Simulation summary

MnSb2Ti5 (space group I4/mcm, #140) was studied in r2SCAN, where its volume equals 17.7 Å³/atom. Li7NbO30Ti12 (space group R3, #146) was studied in r2SCANh, where its volume equals 10.3 Å³/atom. Fe2La2S5 (space group Cmc2_1, #36) was studied in r2SCAN, where its volume equals 20.7 Å³/atom. As measured, Fe2La2S5 (Cmc21) has a volume of 20.85 Å³/atom (diffraction). Within r2SCAN, beta2-F6Na2Th is found to have a volume of 13.0 Å³/atom. Within HSE06, barium indate (Ba2In2O5) (space group Ima2, #46) is found to have a volume of 17.0 Å³/atom. Experimentally, it has a volume of 16.97 Å³/atom (diffraction). Cs2Se3 (space group Cmc21) was studied in r2SCANh, where its volume equals 39.1 Å³/atom. In experiments on it, the volume is 37.86 Å³/atom (diffraction). Pd2Zn (space group Pnma, #62) was studied in r2SCAN, where its volume equals 14.3 Å³/atom. gadolinium bromotungstate (GdWO4Br) (space group P-1, #2) was studied in r2SCAN+U, where its volume equals 18.3 Å³/atom. BrFTl (space group P4/mbm, #127) was studied in r2SCAN, where its volume equals 26.6 Å³/atom. Within r2SCAN, Ge5Pd3Pr2 (space group Ibam, #72) is found to have a volume of 19.2 Å³/atom. BaHf4N6 (space group Cmcm, #63) was studied in r2SCAN+rVV10, where its volume equals 13.4 Å³/atom. Within r2SCAN, CrB-type AlHf is found to have a volume of 18.8 Å³/atom.